First-principles data

Sc3Ir4Zn (P4/mmm)
functional: r2SCAN meta-GGA
atomic volume: 16 Å^3/atom

CaTh3As4 (Pm-3m)
functional: r2SCAN meta-GGA
atomic volume: 27 Å^3/atom

Sc2SCl2 (C2/m)
functional: r2SCAN meta-GGA
atomic volume: 21 Å^3/atom

KSbTeO6 (P-31c)
functional: r2SCAN meta-GGA
atomic volume: 16 Å^3/atom

LiCrS2 (P-3m1)
functional: r2SCAN meta-GGA
atomic volume: 16 Å^3/atom
experiment: volume = 15.57 Å³/atom (diffraction)

RbAuTe (Pmma)
functional: r2SCAN+rVV10
atomic volume: 35 Å^3/atom
experiment: volume = 36.20 Å³/atom (diffraction)

MgS (F-43m)
functional: r2SCAN meta-GGA
atomic volume: 23 Å^3/atom
experiment: MgS (Fm-3m): volume = 17.61 Å³/atom (diffraction)

Gd3Te4 (I4/mmm)
functional: r2SCAN+rVV10
atomic volume: 33 Å^3/atom

Mn9Fe4Ga11 (Cmmm)
functional: r2SCAN meta-GGA
atomic volume: 14 Å^3/atom

Ca2PtSi2 (Immm)
functional: r2SCAN meta-GGA
atomic volume: 20 Å^3/atom

Cs3CoI5 (Pnma)
functional: r2SCAN+U+rVV10
atomic volume: 46 Å^3/atom
experiment: volume = 47.30 Å³/atom (diffraction)

Sr4V4O11 (Pm)
functional: HSE06 hybrid DFT
atomic volume: 12 Å^3/atom

SbSeBr (Pnma)
functional: r2SCAN+rVV10
atomic volume: 29 Å^3/atom

AgIr(SO4)2 (C2/m)
functional: r2SCAN+rVV10
atomic volume: 12 Å^3/atom

RbSrBr3 (Imma)
functional: r2SCAN+rVV10
atomic volume: 39 Å^3/atom

MnSnO3 (R3c)
functional: r2SCAN meta-GGA
atomic volume: 12 Å^3/atom
experiment: MnSnO3 (R-3): volume = 12.02 Å³/atom (diffraction)

Cu4ZnAl (P3m1)
functional: r2SCAN meta-GGA
atomic volume: 12 Å^3/atom

Rb3CoBr5 (Pnma)
functional: r2SCAN+U+rVV10
atomic volume: 34 Å^3/atom

stibnite Sb2S3 (Pnma)
functional: rev-vdW-DF2
atomic volume: 24 Å^3/atom
experiment: volume = 24.25 Å³/atom (173 K, diffraction)

Hf2NbTe2 (I4/mmm)
functional: vdW-DF3-opt2
atomic volume: 24 Å^3/atom

layered hexagonal MgMoN2
functional: r2SCAN meta-GGA
atomic volume: 10 Å^3/atom
experiment: volume = 9.68 Å³/atom (298 K, diffraction)

PbZrO4 (I4_1/a)
functional: r2SCAN meta-GGA
atomic volume: 12 Å^3/atom

Mg3O(OH)4 (P-3m1)
functional: rev-vdW-DF2
atomic volume: 8 Å^3/atom

B2 ScMg (Pm-3m)
functional: r2SCAN meta-GGA
atomic volume: 23 Å^3/atom

CAsON2S2F5 (P21/c)
functional: r2SCAN meta-GGA
atomic volume: 15 Å^3/atom
experiment: volume = 14.87 Å³/atom (diffraction)

ZnCoFe4O8 (R3m)
functional: HSE06 hybrid DFT
atomic volume: 11 Å^3/atom

In2S3 (R-3c)
functional: r2SCAN meta-GGA
atomic volume: 22 Å^3/atom
experiment: volume = 21.83 Å³/atom (diffraction)

Au2GaBO4 (I-4)
functional: r2SCAN meta-GGA
atomic volume: 11 Å^3/atom

Y3Ir4Ge13 (Pm-3n)
functional: r2SCAN meta-GGA
atomic volume: 18 Å^3/atom

ScVO3 (Ibca)
functional: r2SCAN+U+rVV10
atomic volume: 11 Å^3/atom

Ni2O(PO4) (I4_1/amd)
functional: r2SCAN meta-GGA
atomic volume: 10 Å^3/atom

Li5TiAs3 (P21/c)
functional: HSE06 hybrid DFT
atomic volume: 18 Å^3/atom